1. CsGaF4 (P4/mmm): PBE0 theoretical least direct gap 8.93 eV, density 4.65 g/cm³, energy above competing phases -5 meV/atom
2. orthorhombic sodium monophosphide (P2₁2₁2₁): HSE06 theoretical least direct gap 1.59 eV
3. cubic cesium cadmium chloride (Pm-3m): HSE06 theoretical least direct gap 3.82 eV [lab value: CsCdCl3 (P63/mmc): optical gap = 4.75 eV (optical absorption)]
4. orthorhombic KNb(AsO₄)₂ (Pnma): r2SCAN+rVV10 theoretical least direct gap 3.44 eV
5. orthorhombic PbGeTeS (Pmn2₁): PBE theoretical least direct gap 0.61 eV
6. triclinic AgAl₃Te₅ (P1): HSE06 theoretical least direct gap 2.48 eV, density 4.85 g/cm³
7. tetragonal Ca₃MgSe₄ (P4/mmm): HSE06 theoretical least direct gap 2.95 eV
8. Ar4CsKSe (P-6m2): HSE06 theoretical least direct gap 2.52 eV
9. orthorhombic CuRh₂O₆ (Pnnm): r2SCAN theoretical least direct gap 0.18 eV
10. Ba2PbTeO6 (C2/m): HSE06 theoretical least direct gap 3.96 eV
11. TlMn3AlO8 (R-3m): HSE06 theoretical least direct gap 3.02 eV
12. MgRhF7 (Imma): r2SCAN theoretical least direct gap 0.65 eV
13. monoclinic SiONH (Cc): HSE06 theoretical least direct gap 6.51 eV, density 2.19 g/cm³, energy above competing phases 4 meV/atom
14. trigonal Zn₃In₂S₆ (P3m1): PBE theoretical least direct gap 0.10 eV [lab value: band gap = 2.8 eV (optical absorption)]
15. orthorhombic lithium thioantimonate (Pban): r2SCAN+rVV10 theoretical least direct gap 2.07 eV
16. orthorhombic LiErMg₃O₅ (Imm2): HSE06 (remark: 4f levels left out) theoretical least direct gap 5.90 eV
17. rhombohedral Li₄NbS₂Cl₃ (R-3m): HSE06 theoretical least direct gap 1.63 eV
18. tetragonal PtHf₂O₆ (P4₂/mnm): HSE06 theoretical least direct gap 3.26 eV
19. dolomite-type BaSn(BO₃)₂: HSE06 theoretical least direct gap 6.07 eV
20. rhombohedral dibarium ferrite (R-3m): r2SCAN theoretical least direct gap 2.42 eV
21. trigonal CaIr₂P₂ (P3₁21): PBE theoretical least direct gap 0.41 eV
22. pyrargyrite (silver thioantimonite): r2SCAN theoretical least direct gap 1.75 eV
23. tetragonal Nd₂Th₃O₉ (I-4m2): HSE06 (remark: 4f levels left out) theoretical least direct gap 4.33 eV
24. CsLa2Cl7 (Cmcm): HSE06 theoretical least direct gap 5.26 eV